When BaO6SnTiZr [No. 99] (-1.5% biaxial strain in the (001) plane) is calculated with PBEsol, the mean atomic volume is 14 Å^3/atom. We ran SevenNet-l3i5 (machine-learned potential) on hexagonal SnTi3 and found that its mean atomic volume is 18 Å^3/atom. We ran CHGNet 0.3.0 (machine-learned potential) on ZrTa4Mo [Amm2] (-1.5% biaxial strain in the (010) plane) and found that its mean atomic volume is 18 Å^3/atom. When Al3In2N4P [No. 119] is calculated with PBEsol, the mean atomic volume is 14 Å^3/atom. We ran MEAM (force field) on bcc Pb (-0.5% uniaxial strain along [001]) and found that its mean atomic volume is 28 Å^3/atom. Measurements on unstrained Pb (Fm-3m) find a volume of 30.33 Å³/atom (diffraction). When MnFe5Ni6 [Cmmm] is calculated with SevenNet-0 (machine-learned potential), the mean atomic volume is 11 Å^3/atom. When As2Ga2In3Sb3 [No. 8] is calculated with PET-OMAD-S (machine-learned potential), the mean atomic volume is 29 Å^3/atom. We ran MACE-MPA-0 (machine-learned potential) on GeSi5 [No. 21] (-1.5% biaxial strain in the (001) plane) and found that its mean atomic volume is 21 Å^3/atom. When MnPd [No. 123] (-0.75% uniaxial strain along [001]) is calculated with optB86b-vdW, the mean atomic volume is 14 Å^3/atom. In the lab, unstrained MnPd (P4/mmm) shows a volume of 14.84 Å³/atom (diffraction). When Pt2Si2Zn [No. 12] is calculated with PBEsol, the mean atomic volume is 16 Å^3/atom. We ran r2SCAN+D3(BJ) on Al5InP6 [No. 21] and found that its mean atomic volume is 21 Å^3/atom. When Cd3HgTe4 [Amm2] is calculated with PBEsol, the mean atomic volume is 34 Å^3/atom. When C3H3N7S3 [No. 2] is calculated with r2SCAN+D3(BJ), the mean atomic volume is 14 Å^3/atom. We ran r2SCAN on Ca2FeBiO6 [C2/m] (remark: not the ground state) and found that its mean atomic volume is 13 Å^3/atom. When Co6In2SbSn [No. 187] is calculated with PBEsol, the mean atomic volume is 15 Å^3/atom. We ran rVV10 on MoSe4Ta2Te2 [No. 156] and found that its mean atomic volume is 25 Å^3/atom.